| Formula | Symmetry | System | Functional | Remark | Result | experiment |
|---|---|---|---|---|---|---|
| tetragonal ZrNbGe₂Sb₂ | P4mm | (001)-plane biaxial strain: -1% | DFT-PBEsol | - | density of states within about 0.2 eV of the Fermi energy 0.281 states/eV per atom; strain energy 3.032 meV atom⁻¹; mean in-plane stress (negative in compression) -2.541 GPa | - |
| wurtzite beryllium oxide | - | (11-20)-plane biaxial strain: -1.5% | DFT-r2SCAN | - | unit-cell edge length a 2.669 angstrom; c-axis length 4.310 angstrom; mass per unit volume 3.089 g/cm³; nearest-neighbor distance averaged over all atoms 1.628 angstrom; minimum first-shell coordination distance d_min of Be 1.628 angstrom; longest Be–neighbour distance in the first coordination sphere 1.639 angstrom | unstrained BeO (P63mc): a = 2.698 Å, density 3.02 g/cm³ (theoretical density) |
| rhombohedral Ba₂CuO₂Br | R-3m | - | HSE06+BSE | - | exciton binding energy (lowest direct state) 1.222 eV; lowest optically allowed excitonic transition energy 2.748 eV; index of refraction n at a wavelength of 589 nm accounting for electron-hole attraction 2.000 | - |
| TaV5 | Cmmm | on the lattice of TaW5 | MS1 | - | density of states within about 0.2 eV of the Fermi energy 2.008 states/eV per atom | - |
| monoclinic Cs₄AuHCl₂ | P2/m | uniaxial [010] strain of +1.5%, laterally clamped | DFT-PBEsol | without LO-TO splitting | highest-frequency Γ mode without LO–TO splitting 401 1/cm | - |
| TiCrN | P4/nmm | - | HISS | - | calculated Eg 0.00 eV | - |
| tetragonal tin diselenide | I-42d | - | DFT-PBEsol | doubtful | average ε∞ 8.511; directionally averaged long-wavelength refractive index 2.917 | SnSe2 (P-3m1): electronic permittivity 10.7 (in the basal plane, infrared reflectivity), refractive index 3.26 (at 589 nm, middle principal value) |
| cubic barium hexafluorosilicate | Fm-3m | - | vdW-DF-cx | - | formation energy per atom -3.52 eV atom⁻¹ | BaSiF6 (R-3m): formation enthalpy -2952 kJ/mol (standard-value table reproduced from Lange's Handbook) |
| tetragonal Al₄NPAs₂ | I-4 | - | DFT-PBEsol | doubtful | static k value 12.7 | - |
| In2Ga2S3Se | Cm | - | rVV10 | - | hole effective mass mh* harmonically averaged over directions 0.188 m0; Hill-averaged shear modulus GH 16.33 GPa; VRH Young's modulus 41.73 GPa; VRH Poisson's ratio 0.278 | - |
| tetragonal Sn₄S₃Se | I4/mmm | - | r2SCAN+SOC | - | formation energy per atom -0.39 eV atom⁻¹ | - |
| Mo6AgNi | Pm-3 | - | DFT-PBEsol | without LO-TO splitting | highest-frequency Γ mode without LO–TO splitting 266 1/cm | - |
| hexagonal RbY₂TlTe₄ | P-6m2 | - | DFT-PBEsol | - | directionally averaged long-wavelength refractive index 2.889 | - |
| monoclinic Fe₂CoNi₃ | P2/m | - | PBEsol+SOC | - | net spin moment 1.49 Bohr magnetons per atom | - |
| tetragonal Ca₂NiAuN | P4/mmm | - | DFT-r2SCAN | - | volume per atom 17.9 Å³ per atom | - |
| orthorhombic Zn₂VN₃ | Cmc2₁ | - | MN12-SX | - | calculated Eg 2.46 eV | Zn2VN3 (alloy, P63mc): band gap 2.15 eV (film, optical transmittance edge) |
| tetragonal SrHfPd₂Al | I-4m2 | - | DFT (LDA) | - | volume per atom 20.5 Å³ per atom | - |
| orthorhombic BeHg₃Te₂S₂ | Cmm2 | - | DFT-r2SCAN | - | mean nearest-neighbor distance dNN(S) 2.092 angstrom | - |
| SrZnO2 | R-3m | - | PET-OMat-S (machine-learned potential) | - | lowest zone-center optical phonon frequency (negative if imaginary) 46.62 1/cm | - |
| In3AlAs2Sb2 | Pmm2 | +1% uniaxial strain along [010] | DFT-PBEsol | - | lowest zone-center optical phonon frequency (negative if imaginary) 34.87 1/cm | - |
| hexagonal Zr₂S | P6₃/mmc | uniaxial strain ∥ [0001]: +1.5% | DFT-r2SCAN | - | lowest zone-center optical phonon frequency (negative if imaginary) 83.24 1/cm | - |
| BaSr3SbBr5 | Imm2 | -2.4% biaxial strain in the (010) plane, other dimensions held | DSH | - | calculated direct gap Eg,dir 2.760 eV | - |
| rhombohedral YSc₂In₂N₅ | R-3m | - | DFT-r2SCAN | - | lowest zone-center optical phonon frequency (negative if imaginary) 81.37 1/cm; directionally averaged lattice thermal conductivity κL at room temperature 9.700 W m-1 K-1; 300 K lattice thermal conductivity (LTC) transverse to the c axis 11.20 W m-1 K-1; c-axis component of the lattice thermal conductivity tensor at room temperature 6.698 W m-1 K-1; orientation-averaged phonon thermal conductivity at room temperature for isotopically pure material 9.708 W m-1 K-1 | - |
| tetragonal GaAlP₂ | P-4m2 | - | PET-OMat-S (machine-learned potential) | - | volume per atom 20.9 Å³ per atom | - |
| ScSbO4 | Cmmm | -3% biaxial strain in the (010) plane | DFT-HSE06 | - | calculated direct gap Eg,dir 4.073 eV | - |
| monoclinic Pt₃TeS₅ | Cm | - | vdW-DF-C09 | - | formation energy per atom -0.49 eV atom⁻¹ | - |
| VF5 | Cc | - | DD-r2SCANH | - | calculated Eg 8.41 eV | - |
| orthorhombic PbMgSnSe₃ | Imm2 | - | revTPSS | - | volume per atom 25.7 Å³ per atom | - |
| tetragonal Ag₃Pd | I4/mmm | constrained to the Ag₃Cu lattice | r2SCAN+rVV10 | - | calculated Eg 0.00 eV | - |
| rhombohedral magnesium zirconate | R-3c | - | M05-2X | - | calculated Eg 9.11 eV | - |
| tetragonal Zn₄S₃Se | P-4m2 | 8 GPa | DFT-r2SCAN | - | unit-cell edge length a 3.750 angstrom; c-axis length 10.59 angstrom; mass per unit volume 4.870 g/cm³; nearest-neighbor distance averaged over all atoms 2.284 angstrom; minimum first-shell coordination distance d_min of S 2.273 angstrom; longest S–neighbour distance in the first coordination sphere 2.275 angstrom | - |
| monoclinic CaBiS₃ | C2/m | - | r2SCAN+SOC | - | calculated Eg 1.36 eV | - |